First-principles data

* orthorhombic tridymite (SiO2) (C2221), +1% uniaxial strain along [100]: PET-OMat-S (machine-learned potential) volume 15.8 Å³/atom [measured: unstrained SiO2 (C2221): volume = 15.08 Å³/atom (diffraction)]